- PbHgSSe (space group P4/mmm): r²SCAN cell volume per atom 25.1 Å3/atom
- PtS₂ (platinum sulfide) (space group P-3m1): optB88-vdW cell volume per atom 18.8 Å3/atom [expt.: volume = 18.26 Å³/atom (diffraction)]
- Ti-W-Al compound TiWAl (space group P-6m2), at 5 GPa: PBE cell volume per atom 15.5 Å3/atom
- cubic Cs₃AlF₆, +2% uniaxial strain along [111]: MACE-MPA-0 (machine-learned potential) cell volume per atom 21.1 Å3/atom [expt.: unstrained Cs3AlF6 (Fm-3m): volume = 20.26 Å³/atom (diffraction)]